Computed values

Formula  Space group  Theory  V/N [Å³/atom]  observed
Hg2PO3F  Ibam  r²SCAN+rVV10  17.3  volume = 17.48 Å³/atom (298 K, diffraction)
HfTe2  P-3m1  optB86b-vdW  29.8  -
Hf2AlGe3  Amm2  DFT-r2SCAN  17.7  -
HfMnSr2O6  I4/m  DFT-r2SCAN  12.2  -
Sn4Na3S8  C2/m  r²SCAN+rVV10  22.8  -
AlNbHf2  P4/mmm  DFT-r2SCAN  19.5  -
Ga3PtLa  I-4m2  DFT-r2SCAN  19.6  -
Sc2CO  R-3m  DFT-r2SCAN  12.0  -
Cd2OS  I-42d  DFT-r2SCAN  20.3  -
IrSb  P6_3/mmc  r²SCAN+rVV10  19.4  -
GaAgTeSe  I2_12_12_1  DFT-HSE06  27.9  -
RaP8  P-1  DFT-r2SCAN  23.3  -